Within LDA, Pd3NiSi4 (space group R3, rhombohedral) (remark: doubtful: it includes the strain energy of another functional's geometry) is found to have a formation energy of -0.41 eV per atom.
ordered CdS0.5Te0.5 (space group P4/mmm, tetragonal) was studied in r²SCAN, where its crystal density equals 6.516 g/cm³, its average nearest-neighbour interatomic distance equals 2.895 Å, its cell parameter a equals 4.114 Å, its c lattice constant equals 5.789 Å and its average nearest-neighbor distance at the 6-coordinate Cd site equals 2.904 Å.
ordered W0.5Mo0.5N (space group P-3m1, trigonal) (ε_biax = -1% in the (0001) plane) was studied in GGA-PBE, where its average vF equals 7.167 10⁵ m/s, its total energy per atom referenced to zero strain equals 4.482 meV atom⁻¹ and its average of the two in-plane principal stresses (tension taken as positive) equals -7.002 GPa.
Within HSE, ordered Si0.125Ge0.875 (space group Amm2, orthorhombic) is found to have a theoretical band gap of 0.55 eV.
Within GGA-PBE, CuIn (space group P3m1, trigonal) is found to have an average volume per atom of 19.1 A^3/atom.
monoclinic indium digermanate (under uniaxial strain of +1.6% in the [100] direction) was studied in HSE06@PBE, where its theoretical band gap equals 3.46 eV. Experiment gives unstrained In2Ge2O7 (C2/m) a band gap of 4.43 eV.
A two-dimensional crystal of GeSSe (at the lattice parameters of PtSSe) was studied in GGA-PBE, where its E_vac − E_CBM equals 5.88 eV.
AuPd (space group P4/mmm) (on the lattice of AuCu) was studied in WC (remark: doubtful), where its average vF equals 4.841 10⁵ m/s.
Within GFN1-xTB (tight binding), rock-salt boron monophosphide is found to have a Hill shear modulus of 102.9 GPa, a VRH Young's modulus of 256.2 GPa, an elastic modulus C11 of 371.7 GPa, an elastic modulus C12 of 65.35 GPa and an elastic modulus C44 of 78.44 GPa. Measurements on BP (F-43m) find a shear modulus of 136 GPa and a Young's modulus of 324 GPa.
Zn4S3O (space group Cm, monoclinic) was studied in WC (remark: doubtful: it includes the strain energy of another functional's geometry), where its formation energy equals -0.91 eV per atom.
Sn2SSe3 (space group P3m1) was studied in HSE, where its theoretical band gap equals 1.21 eV.
H2MnFeO4 (space group Pmc2_1, orthorhombic) was studied in PET-OMat-S (machine-learned potential) (remark: without LO-TO splitting), where its highest-frequency Γ mode without LO–TO splitting equals 2956 cm-1.
Within GGA-PBEsol, vacancy-ordered double perovskite rubidium chloroplatinate (space group Fm-3m, cubic) is found to have a lowest zone-centre optic mode frequency (negative when imaginary) of 48.63 cm-1, an orientationally averaged electronic relative permittivity εr,∞ of 3.355, a zero-frequency electronic refractive index (directional average) of 1.832 and a ne − no of 0.000. Experimentally, Rb2PtCl6 (Fm-3m) has a refractive index of 1.817 (powder, at 589 nm, grain immersion in white light).
Within PET-OMat-S (machine-learned potential), MgMnZnN3 (space group Cc, monoclinic) (ε_biax = -2.4% in the (100) plane) is found to have a total energy per atom referenced to zero strain of 9.180 meV atom⁻¹ and an average of the two in-plane principal stresses (tension taken as positive) of -5.148 GPa.
Within PBE0@PBE, ordered Ta1.5Nb0.5O5 (space group Amm2, orthorhombic) (pressurized to 3 GPa) is found to have a theoretical band gap of 5.55 eV.
3C-SiC (space group F-43m) (+3% biaxial strain in the (111) plane, other dimensions held) was studied in GFN1-xTB (tight binding), where its me* equals 0.44 mₑ. Measurements on unstrained SiC (3C, F-43m) find an electron mass of 0.32 m_e (conductivity).